Simulation summary

formula; symmetry; case; theory; remark; calculated band gap [eV]; experiment
rhombohedral CsTl(IO3)2; R3m; -; DFT (r2SCAN); -; 3.32; -
cubic Li2AgBi; F-43m; -; hybrid DFT (HSE06); -; 0.00; -
orthorhombic RbAgTe; Pnma; -; DD-RSH-CAM with spin-orbit coupling; -; 1.79; -
rhombohedral SrCaGaSbO6; R3; -; DFT (r2SCAN); -; 2.73; -
tetragonal Sr2ScO3F; I4mm; -; hybrid DFT (HSE06); -; 5.22; Sr2ScO3F (K2MgF4-type layered perovskite, I4/mmm): band gap 5.38 eV (powder, diffuse reflectance spectroscopy)
orthorhombic CaRhSi2; Cmcm; -; DFT (r2SCAN); -; 0.00; -
orthorhombic Bi2O2(TeO3); Cmc2_1; -; hybrid DFT (HSE06); -; 2.50; Bi2O2(TeO3) (Aem2): band gap 3.21 eV
monoclinic BaSnS2; P2_1/c; -; DD-r²SCANH with spin-orbit coupling; -; 2.74; band gap 2.4 eV (monoclinic)
monoclinic Na5Ir2(HF2)F10; C2; NM calculation; DFT (r2SCAN); -; 2.01; -
rhombohedral SrLaPtAs; R3m; -; r²SCAN+rVV10; -; 0.59; -
Pr2ScRhO6; P21/c; -; hybrid DFT (HSE06); 4f levels left out; 3.61; -
hexagonal Li2BC; P-6m2; -; r²SCAN+rVV10; -; 0.00; -
LiCuNb2O6; R3; -; an optimally tuned hybrid with spin-orbit coupling; -; 2.68; -
orthorhombic BaPb; Cmcm; -; hybrid DFT (HSE06); -; 0.00; -
triclinic K5(NO2)(OH)4; P1; -; DD-r²SCANH; -; 7.27; -
hexagonal Ni2SbTe; P-6m2; -; r²SCAN+rVV10; -; 0.00; -
monoclinic Mg2BeCl6; C2; -; r²SCAN+rVV10; -; 5.81; -
trigonal La2GeF2; P-3m1; -; DD-r²SCANH with spin-orbit coupling; -; 0.79; -
monoclinic Mn2ZnAs2; Cm; -; hybrid DFT (HSE06); -; 0.90; -
hexagonal CaPdAs; P-6m2; -; DFT (r2SCAN); -; 0.00; -
tetragonal LiHfON; P4/mmm; -; hybrid DFT (HSE06); -; 0.75; -
Na3SbS4; I-43m; -; hybrid DFT (HSE06); -; 3.10; -
orthorhombic KCuZrS3; Cmcm; -; hybrid DFT (HSE06); -; 1.46; optical gap 1.4 eV (at an unstated temperature, by diffuse reflectance, on a powder)
monoclinic Bi2O2ClF; P2_1/m; -; r²SCAN+rVV10; -; 3.47; -